According to HSE03, CuHf₂Bi₃ (P-4m2, no. 115) has a mean density of states in a window of roughly ±0.4 eV centred on E_F of 0.458 states/eV per atom. At the vdW-DF3-opt2 level, a neutral vacant indium site (Va_In) in InGa₄AlAs₆ (Pm, no. 6) (48-atom cell) shows a computed energy gap between occupied and unoccupied states of 0.000 eV. According to HSE06, Cu₂CrSe₄ (P-42m, no. 111) has a computed E_g of 0.85 eV. At the LDA level, a neutral vacant zinc site (Va_Zn) (9-fold site) in Ni₂Zn₃Sn₂ (P6₃/mmc, no. 194) (42-atom cell) shows a mean density of states in a window of roughly ±0.4 eV centred on E_F of 0.341 states/eV per atom. At the HISS level, TaPt₂Si₃ (Pmc2₁, no. 26) shows a computed E_g of 0.00 eV. According to r²SCAN, the La₄GeSb (001) surface (P2₁/m, no. 11) (8.6 Å film) has a mean NN distance of 3.133 angstrom, a film thickness measured between the outermost atomic centers of 7.310 angstrom and a shortest nearest-neighbor distance of 3.087 angstrom. According to HSE06, the (10-11) surface of Rh2ZnSn4 (R-3m) (11.1 Å film) has an E_vac − E_F of 4.45 eV. At the HSE06 level, the TaNbWSi₆ (100) surface (Fmm2, no. 42) (6.9 Å film) shows a computed E_g of 0.00 eV. At the DD-RSH-CAM level, a lithium atom occupying a potassium lattice site (Li_K) in ordered K₀.₅Na₀.₅NbO₃ (Pm, no. 6) (1 in 4) shows a computed largest energy gap near the Fermi level of 4.200 eV and a computed energy gap between occupied and unoccupied states of 4.200 eV. According to PET-OMat-S (machine-learned potential), a neutral vacant palladium site (Va_Pd) (next to 10 Mg) in SrMg₉Pd₃ (P-1, no. 2) (26-atom cell, from the pure elements) has a defect formation energy of 2.20 eV. According to HSE06+D3(BJ), a neutral chlorine antisite on the selenium site (Cl_Se) in C₃Se₂Cl₄ (P2₁/m, no. 11) (36-atom cell, from the pure elements) (remark: doubtful: it includes the strain energy of another functional's geometry) has a defect formation energy of 0.76 eV. According to PET-OMat-S (machine-learned potential), Pb5SnTe6 (C2/m) (remark: without LO-TO splitting) has a maximum zone-center phonon frequency (no LO-TO splitting) of 101 cm-1. According to PBEsol, the (001) surface of NiBi2O6 (P42/mnm) (9.8 Å film) has a mean NN distance of 1.953 angstrom, a film thickness measured between the outermost atomic centers of 8.022 angstrom and a shortest nearest-neighbor distance of 1.814 angstrom. At the r²SCAN level, a silicon atom occupying a vanadium lattice site (Si_V) in Cu₃V₂O₈ (P2₁/c, no. 14) (1 in 4) (remark: not the ground state) shows a lattice parameter a of 6.145 angstrom, a lattice parameter b of 7.839 angstrom, a unit-cell parameter c of 6.429 angstrom, an average distance from the dopant site to its 4 nearest neighbors of 1.646 angstrom and a ΔV/V (per-atom volumes) of -2.356 %. Experimentally, Ag2CdP2S6 (C2/c) has a band gap of 2.49 eV (298 K, diffuse reflectance). At the HSE06+D3 level, Ag₂CdP₂S₆ (C2/c, no. 15) shows a computed E_g of 3.00 eV. According to MS-PBEl, Sc3Ir2In3 (P-62m) has a mean density of states in a window of roughly ±0.4 eV centred on E_F of 0.591 states/eV per atom. According to HSE06+D3(BJ), TaTe₄I (P-1, no. 2) has a computed E_g of 0.70 eV. According to HSE03, the RbLiZnO₂ (100) surface (C2/m, no. 12) (14.3 Å film) has an electron affinity (EA) of 0.98 eV. According to r²SCAN+D3(BJ), a neutral Ga-on-Sb antisite (site 1 of 4) in Ga2AlSb3 (Pmm2) (24-atom cell) (remark: doubtful) has a net spin magnetic moment per cell of 0.443 μ_B and a largest atomic spin magnetic moment of 0.059 μ_B. According to PBEsol, a boron atom occupying a carbon lattice site (B_C) in Si₅C (P2/m, no. 10) (1 in 4) has a mean density of states in a window of roughly ±0.4 eV centred on E_F of 0.155 states/eV per atom. According to rMS-RPBEl, Sr11LuO24 (Amm2) has a largest atomic spin magnetic moment of 0.426 μ_B. According to PBEsol+DMFT, a gallium atom occupying a cobalt lattice site (Ga_Co) (next to 4 Co, 4 Pd and 4 Pt) in Co₄Pt₃Pd (P4/mmm, no. 123) (25% Ga) has a max. long-lived d moment (PM state) of 1.729 μ_B and a largest instantaneous d-shell magnetic moment of 1.923 μ_B. Measurements on Ga2O3 (R-3c) find a smallest direct gap of 5.32 eV (corundum). At the OFR2 level, corundum-type Ga₂O₃ shows a computed smallest direct gap of 3.108 eV. According to r²SCAN+SOC, a calcium atom occupying a magnesium lattice site (Ca_Mg) (10-fold site) in BaMg₈Al₄ (I4/mmm, no. 139) (1 in 32) (remark: doubtful: it includes the strain energy of another functional's geometry) has a substitution energy E_sub of 0.33 eV.